First-principles data

GGA-PBE run on α-TiCl3, two-dimensional crystal, 2L finished: largest spin moment on one atom = 0.809 μB
r2SCAN meta-GGA run on KSn4P3O12 (space group R3c, rhombohedral) finished: hole mass (harmonic mean over directions) = 2.209 m_e
GGA-PBEsol run on Pd6SiGe2 (space group P-6, hexagonal) finished: bulk modulus = 178 GPa
GGA-PBE run on Zr2Pt2GeSi(11-20) surface (space group R3m, rhombohedral), 4.4 Å thin film finished: electron affinity = 3.83 eV
GGA-PBEsol run on In3GaAs3P (space group Amm2) finished: transverse speed of sound in a polycrystal = 2.359 km/s, elastic Debye temperature = 264.2 K
GGA-PBEsol run on PtPdTe4 (space group P-3m1) finished: lattice constant a = 4.040 Å, lattice constant c = 10.23 Å
rev-vdW-DF2 run on Ta2O5 (space group Pmmn, orthorhombic) finished: computed smallest direct gap = 2.906 eV [experiment: Ta2O5 (Amm2): band gap 4.0 eV (powder, diffuse reflectance)]
PET-OMAD-S (machine-learned potential) run on TiVGeSi3(1 0 0) surface (space group C2, monoclinic), 4.2 Å thin film finished: surface energy = 1.70 J/m²
DFT-LDA run on GaAl3O6 (space group R3), Zn substituting for Al (site 3 of 3), 1 in 12 finished: lattice constant a = 4.814 Å, lattice constant c = 13.06 Å, mean distance from the doped site to its 6 nearest neighbours = 2.022 Å, change in volume per atom = 1.125 %
BLYP run on Ru2Rh(0 0 1) surface (space group C2/m, monoclinic), 18.4 Å thin film finished: density of states within about 0.2 eV of the Fermi level = 1.121 states/eV per atom
GGA-PBE run on tetragonal HfO2 finished: computed smallest direct gap = 4.824 eV [experiment: HfO2 (monoclinic, P21/c): smallest direct gap 5.61 eV (powder, 300 K, diffuse reflectance)]
r2SCAN meta-GGA run on Sc2Pb4NbBiO12 (space group Pmm2, orthorhombic) finished: mean electron effective mass = 0.52 electron masses
GGA-PBEsol run on TaNb2CN2 (space group Immm, orthorhombic) finished: density of states within about 0.2 eV of the Fermi level = 0.424 states/eV per atom
GGA-PBE run on Si2C(1 0 0) surface (space group Imm2, orthorhombic), 8.1 Å thin film finished: electron affinity = 5.02 eV
MACE-MPA-0 (machine-learned potential) run on orthorhombic tridymite (SiO2) (space group C2221, orthorhombic), (1 1 0) face, 13.1 Å thin film finished: surface energy = 1.69 J/m² [experiment: SiO2 (amorphous): mean surface energy 0.259 J/m² (296 K, heat of solution)]
GGA-PBEsol run on Hf4NbC5 (space group I4/mmm, tetragonal) finished: density of states within about 0.2 eV of the Fermi level = 0.210 states/eV per atom
GGA-PBE run on GeSi7 (space group C2/m), In substituting for Si (site 5 of 5), 7.14% In finished: lattice constant a = 15.66 Å, lattice constant b = 7.844 Å, lattice constant c = 5.616 Å, mean distance from the doped site to its 4 nearest neighbours = 2.577 Å, change in volume per atom = 3.720 %
GGA-PBE run on SrAg2Au3 (space group Cmmm, orthorhombic) finished: formation energy = -0.40 eV per atom
PET-OMat-S+D3(BJ) (machine-learned potential) run on GaAl4As5 (space group Imm2, orthorhombic), neutral aluminum interstitial (Al(i)), 30 atoms per supercell, pure elements as reference finished: formation energy = 3.21 eV
PET-MAD-S 1.6 (machine-learned potential) run on Mg5AlIn (space group C2/m, monoclinic) (remark: doubtful) finished: energy of mixing from Mg5In2 and Mg5Al2 in the C2/m structure = -0.550 meV/atom
r2SCAN meta-GGA run on Zn2SnGeN4 (space group Pc, monoclinic), neutral missing zinc atom (v(Zn)) (site 2 of 2), supercell of 32 atoms finished: computed widest gap near the Fermi level = 0.833 eV, computed gap between filled and empty levels = 0.000 eV
r²SCAN+D3(BJ) run on In3GaAl2As6 (space group Pm, monoclinic) finished: mean electron effective mass = 0.06 electron masses
r2SCAN meta-GGA run on YLuB4C4 (space group P4/m) finished: formation energy = -0.56 eV per atom
PET-MAD-S 1.6 (machine-learned potential) run on Nb8CN7 (space group P-3m1), neutral B interstitial, 32-atom cell, from the pure elements finished: formation energy = 5.12 eV
revPBE run on chalcopyrite MgSiP2, neutral silicon antisite on the phosphorus site (Si(P)), supercell of 32 atoms finished: net spin moment of the cell = 1 μB, largest spin moment on one atom = 0.191 μB
DFT-LDA run on rock-salt CdSe finished: mean Fermi velocity = 4.340 10⁵ m/s
vdW-DF-C09 run on Sn2Ge3(1 0 0) surface (space group C2/m, monoclinic), H-terminated 6.2 Å slab (remark: doubtful: it includes the strain energy of another functional's geometry) finished: surface energy relative to the bulk and H2 molecules = 0.424 J/m²
HSE06@PBE run on Pb6S5Se(10-10) surface (space group P-3m1, trigonal), 3.7 Å thin film finished: ionization potential = 4.99 eV
rVV10 run on GeSb2SeTe3 (space group R3m, rhombohedral) finished: formation energy = -0.13 eV per atom
DFT-LDA run on shandite-type Ni3Sn2S2 (space group R-3m, rhombohedral) (remark: doubtful) finished: density of states within about 0.4 eV of the Fermi level = 0.474 states/eV per atom
GGA-PBEsol run on Si3Ge2Sn(11-20) surface (space group P3m1, trigonal), H-terminated 8.0 Å slab finished: electron affinity = 3.51 eV
GGA-PBEsol run on CuNi(1 1 0) surface (space group P4/mmm, tetragonal), 5.3 Å thin film finished: surface energy = 2.28 J/m²